Compound & Symmetry & System & Functional & Atomic volume [A^3/atom] & lab value \\
\hline
cubic perovskite lead metastannate & - & - & GGA-PBE & 14 & PbSnO3 (Fd-3m): volume 15.39 Å³/atom (diffraction) \\
ZrGeN$_{2}$ & P4/mmm & - & MACE-MPA-0 (machine-learned potential) & 12 & - \\
SrCa$_{2}$Pd$_{3}$O$_{6}$ & Cmmm & - & MACE-MPA-0 (machine-learned potential) & 13 & - \\
Ge$_{2}$Si & Imm2 & - & PET-MAD-S 1.6 (machine-learned potential) & 22 & - \\
ordered Zr$_{0.4}$Ti$_{0.6}$N & I4/mmm & - & GGA-PBE & 11 & - \\
CuC5N3H4S & P21 & at 6 GPa & r2SCAN+rVV10 & 9 & CuC5N3H4S (P21) at ambient pressure: volume 12.08 Å³/atom (293 K, diffraction) \\
Li$_{2}$SnMoO$_{6}$ & R-3 & -3% isotropic strain within the (0001) plane & DFT-LDA & 10 & - \\
LiAgGeS3 & P21 & +2% biaxial strain in the (001) plane & revPBE+D3(BJ) & 21 & - \\